Simulation summary

Cd3SeTe2 in C2, no. 5, in the Hg3SeTe2 lattice
functional: HSE06
calculated band gap: 0.81 eV

TiNb2Mn3 in P4/mmm, no. 123
functional: r2SCAN
volume: 13.9 Å³/atom

Sr4Hg5La in P4/mmm, no. 123
functional: PBEsol
volume: 29.7 Å³/atom

K2HgSiTe4 in I-42m, no. 121, -0.75% [001] uniaxial strain
functional: PET-MAD-S 1.6 (machine-learned potential)
volume: 33.2 Å³/atom

Sc4Pt2PdCu in R-3m, no. 166
functional: PET-OMat-S (machine-learned potential)
remark: without LO-TO splitting
ω_max(Γ): 242 cm⁻¹

Pd6Te in R-3m, no. 166
functional: mBEEF
DOS within ~0.2 eV of EF: 0.601 states/eV per atom

ZrTi2N3 in I4/mmm, -1.5% uniaxial strain along [110]
functional: r2SCAN
a-axis lattice constant: 3.084 Å
cell parameter along the c axis: 13.17 Å
density ρ: 6.072 g/cc
average nearest-neighbor distance: 2.094 Å
minimum distance from Zr to its nearest neighbors: 2.160 Å
first-shell Zr bond distance (max.): 2.229 Å

Y3InAlN5 in R3m, no. 160
functional: HSE06
calculated band gap: 2.03 eV

Lu3Cu3SeS5 in P31m, no. 157, [1-100], [11-20] shear strain component = +3%
functional: r2SCAN
remark: doubtful
electron band mass: 0.69 m0

Ba2ZnO3 in Immm, +2% uniaxial strain along [100], other dimensions held
functional: DSH
calculated band gap: 3.21 eV

Sr2Ca2Sb2Se in I4/mmm, no. 139
functional: PBEsol
ΔHf: -1.24 eV atom⁻¹

Pb2NbTaO6 in P4/mmm, no. 123, under an applied pressure of 8 GPa
functional: rSCAN
DOS within ~0.2 eV of EF: 0.399 states/eV per atom

PbTa7O9 in P4/mmm, no. 123
functional: PBEsol
elastic stiffness coefficient c33: 378.0 GPa
elastic stiffness coefficient c44: 81.13 GPa
ν_VRH: 0.277
polycrystalline longitudinal sound velocity: 5.622 km/s
transverse wave speed cT in a polycrystalline solid: 3.123 km/s
elastic-constant Debye temperature TD: 445.5 K

Mn8Ga in I4/mmm, no. 139
functional: PBEsol
calculated band gap: 0.00 eV

Zr4AsSe5 in C2/m, -1.2% biaxial strain in the (001) plane
functional: PBEsol
calculated band gap: 0.00 eV

Co4Ni4N in I4/mmm, no. 139, +2.4% [001] uniaxial strain
functional: rev-vdW-DF2
magnetic moment per atom: 0.79 μB/atom

Ge3Sc2Se3Te3 in R3m, at 2 GPa
functional: LDA
calculated band gap: 0.00 eV

HgBi2O4 in C2/m, no. 12
functional: HISS
remark: doubtful
electron band mass: 0.92 m0

SrBiSbB2O7 in R3, no. 146
functional: RPA@r2SCAN
ΔHf: -2.22 eV atom⁻¹

Nb5Se4 in I4/m
functional: r2SCAN
DOS within ~0.2 eV of EF: 0.515 states/eV per atom

MoCo4Pt in F-43m
functional: EAM (force field)
Hill-averaged shear modulus GH: 73.79 GPa
Young's modulus (Voigt–Reuss–Hill average): 197.7 GPa
elastic stiffness coefficient c11: 281.6 GPa
elastic stiffness coefficient c12: 167.4 GPa
elastic stiffness coefficient c44: 87.57 GPa
ν_VRH: 0.340

TiCoAgAl in I-4m2, no. 119
functional: r2SCAN-L
volume: 14.4 Å³/atom

Sr2PtAg in R3m
functional: r2SCAN
density ρ: 5.638 g/cc
average nearest-neighbor distance: 2.962 Å
a-axis lattice constant: 4.623 Å
cell parameter along the c axis: 22.83 Å
average of the 3 shortest interatomic distances from the Ag site: 2.669 Å

C10H4F3NO2S in P21/c, at 2 GPa
functional: rVV10
volume: 9.9 Å³/atom
experiment: C10H4F3NO2S (P21/c) at ambient pressure: volume = 11.35 Å³/atom (120 K, diffraction)